Relaxed structures from a DFT study of Mo on Be's site in BeO (P63mc)

They can include metastable forms and reference structures, such as a clean host or a free molecule. Learned potentials proposed many of the starting structures, and made any amorphous part.

A periodic cell (Be51MoO52, charge +3, net moment 1 μB), relaxed in DD-RSH-CAM with forces of up to 0.25 eV/Å left:
104
Lattice="6.7271 6.991 0 -2.6908 9.3213 0 4.0363 2.3303 8.741" pbc="T T T"
Be 5.329 6.067 0.05
Be 0.011 6.215 0.012
Be 2.691 6.239 0.006
Be 1.329 8.532 0.009
Be 0.156 10.887 0.047
Be 2.698 10.882 0.006
Be 1.354 13.187 0.008
Be 4.018 13.219 0.004
Be 1.49 4.03 0.07
Be -1.305 8.393 0.052
Be 3.876 8.579 0.054
Be 5.244 11.03 0.077
O 6.725 8.534 1.643
O 2.698 10.87 1.649
O 1.355 3.898 1.667
O 4.031 3.877 1.683
O 0.002 6.213 1.656
O 2.693 6.223 1.656
O 5.37 6.207 1.66
O -1.343 8.532 1.657
O 1.34 8.543 1.653
O 4.028 8.547 1.654
O 0.005 10.867 1.652
O 5.371 10.895 1.671
O 4.034 13.212 1.651
Be 2.677 3.09 2.181
Be 1.345 5.471 2.204
Be 4.018 5.453 2.168
Be 5.312 7.737 2.23
Be 0.014 7.755 2.208
Be 2.668 7.771 2.203
Be -1.281 10.048 2.232
Be 1.365 10.08 2.198
Be 4.027 10.102 2.216
Be 6.72 10.2 2.248
Be 2.719 12.411 2.158
Be 5.382 12.46 2.212
Be 4.04 14.748 2.204
O 2.692 3.103 3.84
O 1.341 5.441 3.835
O 0 7.766 3.845
O 2.689 7.77 3.837
O 5.381 7.766 3.83
O 8.075 7.763 3.833
O 1.345 10.092 3.832
O 4.036 10.094 3.84
O 6.727 10.104 3.835
O 2.692 12.424 3.836
O 5.381 12.432 3.843
O 4.041 14.758 3.833
O 4.035 5.429 3.858
Be 4.04 3.87 4.011
Be 2.654 6.237 4.34
Be 5.419 6.226 4.343
Be 1.329 3.902 4.36
Be 1.34 8.54 4.373
Be 4.03 8.546 4.378
Be 6.73 8.545 4.372
Be 0.005 10.845 4.358
Be 2.688 10.846 4.353
Be 5.369 10.881 4.38
Be 4.057 13.213 4.353
Be 6.723 13.212 4.376
Be 5.39 15.525 4.378
O 2.683 6.223 6
O 5.394 6.216 6.001
O 1.341 8.548 6.026
O 4.037 8.536 6.025
O 6.73 8.546 6.019
O 9.41 8.528 6.006
O 2.69 10.859 6.004
O 5.374 10.875 6.024
O 8.06 10.88 6.006
O 4.049 13.204 6.008
O 6.737 13.204 6.029
O 5.377 15.524 6.029
Be 4.036 5.513 6.25
O 4.034 3.887 6.374
Be 9.31 10.033 6.43
Be 2.797 12.36 6.434
Be 8.053 7.742 6.546
Be 2.682 7.795 6.548
Be 5.388 7.79 6.545
Be 1.341 10.083 6.539
Be 4.047 10.077 6.547
Be 6.7 10.095 6.543
Be 5.411 12.421 6.545
Be 8.065 12.436 6.537
Be 4.05 14.753 6.537
Be 6.729 14.756 6.553
O 6.706 5.415 8.226
O 8.049 7.728 8.218
O 2.666 7.811 8.212
O 5.406 7.8 8.208
O 9.244 9.978 8.187
O 4.044 10.07 8.208
O 6.699 10.104 8.206
O 2.856 12.315 8.187
O 5.424 12.424 8.21
O 8.11 12.42 8.219
O 6.724 14.756 8.221
O 8.061 17.11 8.218
O 4.042 5.692 8.277
Mo 4.03 3.962 8.479

A periodic cell (Be51MoO52, charge +2, net moment 2 μB), relaxed in DD-RSH-CAM with forces of up to 0.11 eV/Å left:
104
Lattice="6.7271 6.991 0 -2.6908 9.3213 0 4.0363 2.3303 8.741" pbc="T T T"
Be 1.427 3.999 0.035
Be 5.305 6.086 0.035
Be 0.011 6.213 0.007
Be 2.684 6.228 0.005
Be -1.288 8.416 0.036
Be 1.334 8.534 0.007
Be 3.892 8.559 0.036
Be 0.148 10.872 0.035
Be 2.716 10.883 0.006
Be 5.31 11.003 0.036
Be 1.339 13.179 0.007
Be 4.018 13.222 0.006
O 1.347 3.887 1.655
O 4.03 3.876 1.667
O 0.001 6.213 1.653
O 2.691 6.218 1.656
O 5.37 6.212 1.655
O -1.344 8.541 1.652
O 1.341 8.543 1.653
O 4.03 8.546 1.651
O 6.726 8.545 1.734
O 0.006 10.868 1.655
O 2.7 10.875 1.653
O 5.384 10.885 1.652
O 4.031 13.213 1.653
Be 2.686 3.1 2.184
Be 4.02 5.439 2.181
Be 1.343 5.455 2.195
Be 5.337 7.749 2.238
Be 0.01 7.759 2.201
Be 2.676 7.768 2.199
Be -1.308 10.069 2.239
Be 1.362 10.086 2.195
Be 4.036 10.103 2.2
Be 6.723 10.146 2.239
Be 2.701 12.422 2.172
Be 5.383 12.446 2.197
Be 4.035 14.754 2.197
O 1.344 5.442 3.831
O 0 7.766 3.839
O 2.687 7.769 3.835
O 5.373 7.763 3.846
O 8.079 7.76 3.848
O 1.346 10.094 3.831
O 4.037 10.097 3.834
O 6.726 10.109 3.847
O 2.684 12.431 3.848
O 5.383 12.431 3.834
O 4.039 14.76 3.831
O 2.696 3.109 3.851
O 4.034 5.427 3.85
Be 4.037 3.882 4.194
Be 1.33 3.902 4.361
Be 2.672 6.229 4.355
Be 5.399 6.217 4.361
Be 1.341 8.542 4.37
Be 4.028 8.545 4.375
Be 6.727 8.547 4.372
Be 0.005 10.854 4.361
Be 2.69 10.853 4.353
Be 5.372 10.882 4.375
Be 4.054 13.213 4.352
Be 6.727 13.21 4.37
Be 5.386 15.525 4.377
O 2.68 6.234 6.001
O 5.397 6.226 6.003
O 4.037 8.539 6.022
O 6.73 8.55 6.018
O 9.407 8.526 6.003
O 1.337 8.554 6.023
O 2.693 10.856 6
O 5.373 10.877 6.022
O 8.053 10.885 6.002
O 4.059 13.205 6
O 6.738 13.208 6.023
O 5.376 15.524 6.027
O 4.034 3.883 6.303
Be 4.036 5.562 6.456
Be 8.053 7.743 6.546
Be 2.676 7.797 6.546
Be 5.392 7.789 6.544
Be 9.307 10.037 6.457
Be 1.339 10.093 6.539
Be 4.047 10.078 6.545
Be 6.701 10.099 6.544
Be 2.798 12.366 6.454
Be 5.413 12.426 6.546
Be 8.071 12.439 6.539
Be 4.043 14.753 6.54
Be 6.728 14.759 6.554
O 6.703 5.408 8.217
O 4.04 5.707 8.156
O 8.037 7.714 8.211
O 2.663 7.821 8.209
O 5.404 7.801 8.206
O 9.176 9.961 8.156
O 4.051 10.062 8.205
O 6.684 10.101 8.205
O 2.925 12.294 8.156
O 5.443 12.425 8.21
O 8.111 12.42 8.214
O 6.726 14.76 8.216
O 8.058 17.127 8.215
Mo 4.032 3.882 8.494
